Crystal	Symmetry	Case	Functional	Remark	Result	experimental value
In2GaAlO6	Cm	+0.5% biaxial strain in the (010) plane	mBJ	doubtful	hole mass (harmonic mean over directions) 4.022 m_e	-
VRuFeIn intermetallic	F$\bar{4}$3m	-	PET-OMat-S (machine-learned potential)	without LO-TO splitting	highest zone-center phonon 228 cm⁻¹	-
wurtzite ZnTe	-	-2% strain applied along the [11$\bar{2}$0] axis	HSE	-	calculated smallest direct gap 2.116 eV; hole mass (harmonic mean over directions) 0.294 m_e; energy relative to the unstrained cell 2.221 meV/atom; uniaxial stress, positive in tension -1.353 GPa	ZnTe (P63mc): band gap = 2.3 eV (nanostructure, micro-photoluminescence of single nanowires at room temperature); unstrained ZnTe (phase not stated): hole mass = 0.6 m_e (weighted average)
cubic Hf$_{3}$N$_{4}$	I$\bar{4}$3d	-2.4% strain applied along the [111] axis	HISS	-	volume 10.6 Å³ per atom	unstrained Hf3N4 (I-43d): volume = 10.75 Å³/atom (diffraction)
C$_{4}$H$_{10}$S	P1	-	SCC-DFTB+LJ (tight binding)	-	electron effective mass 4.96 electron masses	-
L10 NiFe	P4/mmm	sheared by +3.38% between the [100] and [001] axes	r²SCAN	-	density of states within about 0.2 eV of the Fermi level 0.607 states/eV per atom; mean Fermi velocity 5.222 10⁵ m/s; spin polarisation near the Fermi level -56.19 %; largest spin moment on one atom 2.928 μB; energy relative to the unstrained cell 4.508 meV/atom; shear stress 3.940 GPa	unstrained Fe0.5Ni0.5 (alloy, Fm-3m): ordered moment = 2.6 μB (for Fe, neutron diffraction and magnetometry)
In4GaAs5	I-4	-	r²SCAN	-	formation energy -0.40 eV per atom	-
LaNiAl intermetallic	P$\bar{6}$2m	-	r²SCAN	-	density of states within about 0.2 eV of the Fermi level 0.697 states/eV per atom	-